Calculated properties

hybrid DFT (HSE06) predicts that magnesium cadmium zinc selenide (MgCd₂ZnSe₄) [P1, triclinic] has a cell volume per atom of 27 Å^3/atom.
PET-OMat-S (machine-learned potential) gives TiV₃Mo₈ intermetallic [P4̄m2, tetragonal] a cell volume per atom of 16 Å^3/atom.
PET-OMat-S (machine-learned potential) predicts that Ti₂Ru₃Ni₂Al₃ intermetallic [P4mm, tetragonal] has a cell volume per atom of 13 Å^3/atom.
DFT (r2SCAN) predicts that CdHgSeTe [P3m1, trigonal] (-1.2% uniaxial strain along [1-100]) has a cell volume per atom of 32 Å^3/atom.
DFT-PBEsol predicts that PdSn intermetallic [P6/mmm, hexagonal] has a cell volume per atom of 20 Å^3/atom. Measurements on PdSn (Pnma) find a volume of 18.74 Å³/atom (diffraction).
DFT (r2SCAN) predicts that calcium ruthenium nickel oxide (CaRuNi₃O₈) [R3̄m, rhombohedral] has a cell volume per atom of 12 Å^3/atom.
HISS predicts that indium iron gallium fluoride (InFeGaF₆) [C2, monoclinic] has a cell volume per atom of 17 Å^3/atom.
SCAN predicts that Pb3HgTe4 [P4/mmm] (at 2 GPa) has a cell volume per atom of 31 Å^3/atom.